Simulation summary

NiAs-type MgTe in P6$_{3}$/mmc, -1% uniaxial deformation along [1$\bar{1}$00] / SCAN0 / volume per atom 25.7 Å³ per atom [lab value: unstrained MgTe (P63mc): volume = 32.42 Å³/atom (diffraction)]